Simulation summary

formula, symmetry, system, method, remark, result, lab value
Cd2Hg3SSe4, "R3m, rhombohedral", -, Stillinger-Weber (force field), -, bulk modulus 54 GPa, -
BaSrZn4, "Immm, orthorhombic", -, r2SCAN, without LO-TO splitting, top optical phonon 148 cm-1, -
Bi2CrInO6, "R3, rhombohedral", -, SevenNet-l3i5 (machine-learned potential), -, volume 13.7 Å³/atom, -
YRu2P2, "I4/mmm, tetragonal", -, r2SCAN, -, lowest optical phonon at the zone centre (negative if imaginary) 96.78 cm⁻¹, -
Cs3H2F, "Immm, orthorhombic", -, PBEsol, -, bulk modulus 14 GPa, -
Ca2SeTe, "P-6m2, hexagonal", -, vdW-DF3-opt2, without LO-TO splitting, top optical phonon 219 cm-1, -
NaAgHgGeSSe3, P1, "+2% biaxial strain in the (010) plane, other dimensions held", DSH+SOC, -, calculated smallest direct gap 1.500 eV, -
AgHg2InSe3S, "Cm, monoclinic", -, PET-OMat-S (machine-learned potential), -, bulk modulus 41 GPa, -
HgZnSeS, "Cc, monoclinic", -, Stillinger-Weber (force field), -, volume 23.9 Å³/atom, -
Ti2InC, "P63/mmc, hexagonal", uniaxial strain ε = -0.75% along [0001], r2SCAN, -, lattice constant a 3.135 Å; lattice constant c 14.03 Å; density 6.188 g/cm³; mean distance to the nearest neighbour 2.343 Å; shortest distance from Ti to its first shell of neighbours 2.121 Å; longest distance from Ti to its first shell of neighbours 2.121 Å, "unstrained Ti2InC (P63/mmc): a = 3.134, c = 14.077 Å (polycrystal, X-ray diffraction), density = 6.2 g/cm³ (theoretical density from lattice parameters)"
Ni3Sn-type LaAl3, "P63/mmc, hexagonal", -, r2SCAN, -, lattice constant a 6.718 Å; lattice constant c 4.596 Å; density 4.064 g/cm³; mean distance to the nearest neighbour 2.864 Å, "a = 6.667, c = 4.616 Å (hexagonal, precipitate in Ti alloy), density = 4.12 g/cm³ (X-ray density)"
Mg2Si2PSbAs2, "C2, monoclinic", ε_biax = +1.5% in the (001) plane, r2SCAN, -, lattice constant a 12.38 Å; lattice constant b 6.065 Å; lattice constant c 5.950 Å; density 3.426 g/cm³; mean distance to the nearest neighbour 2.409 Å; shortest distance from P to its first shell of neighbours 2.280 Å, -
Ta2WO8, "Cm, monoclinic", -, PBEsol, -, volume 13.8 Å³/atom, -
VCoGa2, P4/mmm, -, r²SCAN+rVV10, -, density of states within about 0.2 eV of the Fermi level 0.518 states/eV per atom; mean Fermi velocity 3.442 10⁵ m/s, -
Li6BiSb, "Pmmn, orthorhombic", 2/2 superlattice, r2SCAN, -, hole mass (harmonic mean over directions) 0.278 m_e, -
BaPdSiGe2, "I4mm, tetragonal", ε_biax = +2% in the (100) plane, MACE-MPA-0 (machine-learned potential), -, "energy relative to the unstrained cell 6.031 meV/atom; mean in-plane stress, positive in tension 2.155 GPa", -